| Crystal | Space group | Case | experiment | Theory | Remark | Result |
|---|---|---|---|---|---|---|
| Mg4Al11Ge4BN20 | P1, triclinic | - | - | r2SCAN | without LO-TO splitting | highest-frequency Γ mode without LO–TO splitting 906 cm⁻¹ |
| ScAlO3 | P-6m2 | - | ScAlO3 (Pnma): bulk modulus = 218 GPa (isothermal equation of state from diffraction to 5.2 GPa) | r2SCAN | - | bulk modulus 212 GPa |
| Sr5Ca4MgTe10 | R-3m, rhombohedral | - | - | r2SCAN | - | heat of formation -1.9 eV per atom |
| Tl3TaS2 | R3m, rhombohedral | - | - | r2SCAN+rVV10 | - | heat of formation -0.7 eV per atom |
| Rb7Pd6Se12I | R3m, rhombohedral | - | - | HSE06 | - | computed energy band gap 1.3 eV |
| OsIr2ZnGa2Ge2 | Pnn2, orthorhombic | (013) surface plane | - | r2SCAN | may be polar | surface energy σ 1.6 J/m^2 |
| CuAu2TaTe4 | P-42m, tetragonal | temperature: 300 | - | derived from AMSET without the carriers' screening of phonons (r2SCAN's bands fitted to HSE06's, with spin-orbit coupling), and from the phonons' Boltzmann equation (r2SCAN) | - | maximum n-type thermoelectric figure of merit at 600 K (κL scaled from 300 K) 0.96 |
| GeSbSe | C2/m, monoclinic | (100) surface plane | - | r2SCAN+rVV10 | - | ionization energy 4.8 eV |
| ordered Mg0.75Cd0.25Sb2 | C222, orthorhombic | temperature: 600, bands: hse06, carriers: holes, doping: 19 | - | phonons at Γ and the response to a field (r2SCAN+rVV10) | - | static permittivity entered in the AMSET transport calculation 18.7; effective polar optical phonon energy 16 meV |
| AgIn5S8 | F-43m, cubic | - | - | HSE06 | - | computed minimum vertical gap between the valence and conduction bands 1.06 eV |
| CaY3Te3I2 | P3m1, trigonal | - | - | r2SCAN+rVV10 | - | mean atomic volume 32 Å³/atom |
| HfTe | P-3m1 | - | - | r2SCAN+D4 | - | mean atomic volume 23 Å³/atom |
| Co2NiPt | Cmcm, orthorhombic | (110) surface plane | - | r2SCAN | - | WF 5.0 eV |
| ordered BeSe0.8S0.2 | I-4m2, tetragonal | - | - | r2SCAN+rVV10 | - | mean atomic volume 16 Å³/atom |
| ScSbS3 | R3m, rhombohedral | - | - | vdW-DF-cx | - | computed energy band gap 1.2 eV |
| Gd3Y13O24 | P1, triclinic | (1-31) surface plane | - | r2SCAN | - | surface energy σ 1.1 J/m^2 |
| BaSrB4C4 | I422, tetragonal | carriers: electrons | - | a thermal average over PBEsol's bands (fitted to HSE06's) | - | electron conductivity effective mass (HSE06) 0.726 m_0 |
| TlAu3Ga2O6 | P63/mcm, hexagonal | - | - | HSE06 | - | computed energy band gap 0.3 eV |
| Ca2Y4Te5Cl2 | R-3m, rhombohedral | - | - | r2SCAN+rVV10, for the best-conducting or the mean polarisation | - | energy of the first plasmon for the polarisation of highest conductivity or averaged over polarisations 1.88 eV |
| PdS2 (palladium disulfide) | C2/c, monoclinic | temperature: 600, bands: hse06, carriers: electrons, doping: 19 | - | strained cells' stresses (r2SCAN+rVV10) | - | longitudinal elastic modulus (AMSET input) 120 GPa |
| TbPd2PtB | P4mm, tetragonal | - | - | r2SCAN | - | ρ_calc 12.19 g/cm3; energy relative to competing phases 33 meV atom⁻¹; N(EF) 0.16 per eV per atom |
| SrCrF4 | I4/mcm, tetragonal | - | - | Boltzmann equation in the hybrid HSE06 | without scattering by spins | max/min LTC anisotropy at 300 K (DFT-HSE06 + BTE) 1.09; lowest principal lattice thermal conductivity (LTC) at 300 K from an HSE06 phonon BTE calculation 3.55 W/(m·K); average lattice thermal conductivity at 300 K (HSE06) 3.7 W/(m·K) |
| Mn3InO6 | Ia-3, cubic | - | - | r2SCAN | - | ρ_calc 5.56 g/cm3; energy relative to competing phases 34 meV atom⁻¹; cohesive energy (E_coh) 4.90 eV per atom |
| Cs2TlGe3F9 | P1, triclinic | - | - | r2SCAN | without LO-TO splitting | highest-frequency Γ mode without LO–TO splitting 567 cm⁻¹ |
| ScNi2Si | P63/mmc, hexagonal | - | - | r2SCAN | - | total magnetic moment per atom 0.0 μ_B/atom |
| Gd3BiMnTi3O14 | R-3m | - | - | r2SCAN | - | bulk modulus 201 GPa |
| Sr3CaY2MgSn5O18 | P21/m, monoclinic | - | - | r2SCAN with the gap of HSE06, with independent particles | - | max. principal optical refractive index extrapolated to zero photon energy 1.95; effective single-oscillator energy 10.1 eV |
| Cu2In2Se3S | C2, monoclinic | - | - | r2SCAN | - | mean atomic volume 24 Å³/atom |
| AgTe2 | P-3m1 | wavelength: 633, thickness: 10 | - | r2SCAN+D4, from the optical spectrum | - | ωp,intra 6.92 eV |
| MnFe3O5 | Cmcm, orthorhombic | - | - | r2SCAN+U | the magnetic order is undecided | total magnetic moment per atom 0.0 μ_B/atom |
| LaSbS3 | P21/m, monoclinic | - | - | r2SCANh, of the electrons alone, at long wavelengths | - | optical anisotropy Δn 0.392; n 2.772 |
| BiTe4I | P3m1, trigonal | temperature: 600, bands: hse06, carriers: holes, doping: 19 | - | perturbation theory (r2SCAN) | - | AMSET input high-frequency relative permittivity 16.7 |